With a hybrid's calculation of manganese's light (HSE06 ΔSCF on r²SCAN+U's structure, scaled to measurement), we obtain for CaSeO4·2H2O (C2/c, #15) a Mn²⁺ emission energy of 1.98 eV.
Calculations on LiCdBO3 (P-6) with a hybrid's calculation of manganese's light (HSE06 ΔSCF on r²SCAN+U's structure, scaled to measurement) yield a Mn²⁺ emission energy of 1.78 eV.
Calculations on Cs1 O4 V1 Zn1 (Pna21, #33) with a hybrid's calculation of manganese's light (HSE06 ΔSCF on r²SCAN+U's structure, scaled to measurement) yield a Mn²⁺ emission energy of 1.91 eV.
With a hybrid's calculation of manganese's light (HSE06 ΔSCF on r²SCAN+U's structure, scaled to measurement), we obtain for CsMgI3 (P63/mmc) (ion: Mn2+) a Mn²⁺ emission energy of 1.87 eV.